- cubic SrSnO3 (Pm-3m): DFT-LDA theoretical energy gap 1.18 eV; vs measured: SrSnO3 (perovskite, Pnma): optical gap = 4.06 eV
- AlN (F-43m): r2SCAN meta-GGA mean atomic volume 10.4 A^3/atom; vs measured: AlN (P63mc): volume = 10.43 Å³/atom (diffraction)